First-principles data

compound & space group & theory & volume [Å³ per atom] & expt. \\
\hline
KSbO₃ (potassium metaantimonate) & No. 148 & DFT (PBE) & 16 & volume = 15.11 Å³/atom (diffraction) \\